When β-lead dioxide is calculated with PET-OMAD-S (machine-learned potential), the volume is 14.3 Å³/atom. Experimentally, PbO2 (P42/mnm) has a volume of 13.88 Å³/atom (diffraction). When lanthanum ferrite (LaFeO3) (Pm-3m) (at 20 GPa) is calculated with PBEsol, the density of states within about 0.2 eV of the Fermi level is 0.484 states/eV per atom, the spin polarisation near the Fermi level is -66.85 % and the largest spin moment on one atom is 2.139 μB. As measured, LaFeO3 (Pnma) at ambient pressure has an ordered moment of 4.6 μB (for Fe). When Ba2HfPbO6 (barium hafnium lead oxide) (P4/mmm) ((001) biaxial strain, ε = +0.75%) is calculated with PBEsol, the strain normal to the (001) plane is -0.401 %. We ran vdW-DF on gamma-magnesium hydride (Pbcn) (relaxed from Pca21) and found that its computed band gap is 4.14 eV.